First-principles data

| formula | symmetry | measured | theory | remark | result |
|---|---|---|---|---|---|
| monoclinic Ac₂NdNa₃Se₆ | No. 12 | - | HSE | 4f levels left out | calculated lowest direct bandgap 2.99 eV; calculated Eg (with SOC) 2.75 eV; calculated minimum direct band gap with spin-orbit coupling 2.91 eV |
| monoclinic TaPaLi₂O₆ | No. 14 | - | HSE | - | calculated lowest direct bandgap 4.89 eV; calculated Eg (with SOC) 4.74 eV; calculated minimum direct band gap with spin-orbit coupling 4.74 eV |
| rhombohedral In₂YRbCl₆ | No. 146 | - | HSE | - | calculated lowest direct bandgap 4.36 eV; calculated Eg (with SOC) 4.17 eV |
| rhombohedral InAgS₂ | No. 166 | InAgS2 (I-42d): band gap = 1.86 eV (300 K, polarized electroreflectance) | r²SCAN | - | calculated lowest direct bandgap 1.57 eV |
| trigonal Be₂YLiH₈ | No. 164 | - | HSE | - | calculated lowest direct bandgap 4.51 eV; calculated Eg (with SOC) 4.29 eV |
| orthorhombic HfO₂ | No. 61 | HfO2 (amorphous): band gap = 5.7 eV (electron energy loss spectroscopy); HfO2 (monoclinic, P21/c): smallest direct gap = 5.61 eV (powder, 300 K, diffuse reflectance) | GW (G0W0@r²SCAN) | - | calculated lowest direct bandgap 6.15 eV; Z(VBM) 0.78; quasiparticle weight at the conduction band minimum 0.83; calculated Eg (with SOC) 6.14 eV; calculated minimum direct band gap with spin-orbit coupling 6.14 eV |
| cubic Zn₄SeS₃ | No. 215 | - | GW (G0W0@r²SCAN) | - | calculated lowest direct bandgap 3.35 eV; Z(VBM) 0.78; quasiparticle weight at the conduction band minimum 0.81; calculated Eg (with SOC) 3.30 eV; calculated minimum direct band gap with spin-orbit coupling 3.30 eV |
| monoclinic NbULi₂O₆ | No. 14 | - | HSE | - | calculated lowest direct bandgap 3.28 eV |